tetragonal Ga4GeS4 (I-4, no. 82) | HSE06 | calculated minimum vertical gap between the valence and conduction bands 2.85 eV
K2CuGaP2 (Ibam) | HSE06 | calculated minimum vertical gap between the valence and conduction bands 1.03 eV
zincblende CoO | HSE06 | calculated minimum vertical gap between the valence and conduction bands 2.52 eV
rhombohedral LuYBr3Cl3 (R3, no. 146) | HSE06 | calculated minimum vertical gap between the valence and conduction bands 5.64 eV
cubic WFeSi (F-43m, no. 216) | HSE06 | calculated minimum vertical gap between the valence and conduction bands 1.44 eV
tetragonal GePoO4 (I41/amd, no. 141) | HSE06 | calculated minimum vertical gap between the valence and conduction bands 4.78 eV
monoclinic TiPN3 (Cc, no. 9) | r2SCAN | calculated minimum vertical gap between the valence and conduction bands 2.46 eV
TeO2 (Pbcn) | r²SCAN+rVV10 | calculated minimum vertical gap between the valence and conduction bands 3.34 eV; vs experiment: TeO2 (alpha-TeO2 (paratellurite), P41212): smallest direct gap = 3.79 eV (powder, diffuse reflectance spectroscopy)
LiMnSb (R-3m) | HSE06 | calculated minimum vertical gap between the valence and conduction bands 1.89 eV
α-BaCu2Se2 | HSE06 | calculated minimum vertical gap between the valence and conduction bands 1.66 eV | density ρ 6.37 g/cc | energy relative to competing phases -30 meV/atom; vs experiment: band gap = 1.63 eV (diffuse reflectance)
monoclinic AgOCN (P21/m, no. 11) | HSE06 | calculated minimum vertical gap between the valence and conduction bands 4.67 eV
Ba3Ho4O9 (R-3c) | HSE06 (remark: 4f levels left out) | calculated minimum vertical gap between the valence and conduction bands 5.31 eV
Rb2W3O9(TeO3) (P31c) | HSE06 | calculated minimum vertical gap between the valence and conduction bands 4.12 eV
Cs2PbGeCl6 (Pc) | HSE06 | calculated minimum vertical gap between the valence and conduction bands 2.71 eV
orthorhombic Cs2TeO4 (Pnma, no. 62) | HSE06 | calculated minimum vertical gap between the valence and conduction bands 4.99 eV
rhombohedral K3Cu3As2 (R-3m, no. 166) | HSE06 | calculated minimum vertical gap between the valence and conduction bands 2.05 eV
δ-Al(OH)3 | HSE06 | calculated minimum vertical gap between the valence and conduction bands 7.93 eV
monoclinic B2S2O9 (C2, no. 5) | r²SCAN+rVV10 | calculated minimum vertical gap between the valence and conduction bands 7.94 eV
RbNbO2Br2 (Amm2) | HSE06 | calculated minimum vertical gap between the valence and conduction bands 4.05 eV
GaAlO3 (R32) | HSE06 | calculated minimum vertical gap between the valence and conduction bands 6.21 eV | density ρ 5.31 g/cc | energy relative to competing phases 26 meV/atom; vs experiment: GaAlO3 (alloy, R-3c): band gap = 6.45 eV (film, XPS energy-loss onset)
orthorhombic Sc2WO6 (P212121, no. 19) | r2SCAN | calculated minimum vertical gap between the valence and conduction bands 3.59 eV
YCuSe2 (P3m1) | HSE06 | calculated minimum vertical gap between the valence and conduction bands 2.53 eV
double perovskite Ba2YSbO6 (Fm-3m) | HSE06 | calculated minimum vertical gap between the valence and conduction bands 5.73 eV
NaLiAl2Te4 (I-4) | HSE06 | calculated minimum vertical gap between the valence and conduction bands 3.22 eV